1. ordered Al1.5In0.5O3 (space group C2/m): r2SCAN+D3(BJ) (remark: doubtful: it includes the strain energy of another functional's geometry) energy of mixing ΔE_mix (reference states: Al2O3 and In2O3, both in space group P63/mmc) 83.66 meV atom⁻¹
2. CaIn6Ga (space group P4/mmm), neutral calcium on the gallium site, 32-atom supercell: GGA-PBEsol density of states within about 0.4 eV of the Fermi energy 0.446 states/eV per atom
3. MgMoF6 (space group P-31c), vanadium dopant on a molybdenum site, substituted fraction x = 1/6: r²SCAN cell parameter a 4.960 Å, unit-cell parameter c 9.400 Å, ΔV_atom/V_atom -1.230 %
4. (101) Hf2Ge surface (space group I4/mcm), 8.2 Å thick film: r²SCAN average nearest-neighbour interatomic distance 2.748 Å, slab thickness d between the centres of the outermost atoms 6.648 Å, minimum atomic pair distance r_min 2.627 Å
5. Zn7Al (space group P-6m2): HSE density of states within about 0.4 eV of the Fermi energy 0.186 states/eV per atom
6. (10-11) V6Fe7 surface (space group R-3m), 11.8 Å thick film: r²SCAN (remark: doubtful) specific surface energy 2.5 J/m²
7. TaPtS2Se2, chlorine dopant on a selenium site (next to 2 Pt and 1 Ta) in a sheet, 25% Cl-doped: SOGGA density of states within about 0.4 eV of the Fermi energy 0.356 states/eV per atom
8. (10-10) YScSe2 surface (space group P-3m1), 9.9 Å thick film: MS-PBEl specific surface energy 0.7 J/m²
9. Nb2RhAu2 (space group Immm): HSE density of states within about 0.2 eV of the Fermi energy 0.545 states/eV per atom
10. SnS (space group P4/m), antimony dopant on a sulfur site (site 1 of 2), substituted fraction x = 1/16: HSE (remark: doubtful: it includes the strain energy of another functional's geometry) energy of substitution 1.6 eV
11. Na2SrO2 (space group P-3m1), barium dopant on a strontium site, substituted fraction x = 1/6: r2SCAN-L (remark: doubtful: it includes the strain energy of another functional's geometry) energy of substitution 0.4 eV
12. CoGeO3 (space group C2/c), (001) surface, 9.9 Å film: r²SCAN E_vac − E_CBM 4.6 eV
13. (101) Ta3Mo surface (space group P4/nmm), 9.4 Å thick film: r2SCAN+SOC calculated VBM–CBM gap 0.0 eV
14. (010) Ag3BrI2 surface (space group Imm2), 13.5 Å thick film: r2SCAN+D4 E_vac − E_CBM 4.2 eV
15. CuAu-ordered CuInS2 (space group P-4m2): WC E_form -0.5 eV atom⁻¹ [experiment: CuInS2 (I-42d): formation enthalpy -221.7 kJ/mol]
16. Mo5Pt4 (space group I4/mmm): r²SCAN calculated VBM–CBM gap 0.0 eV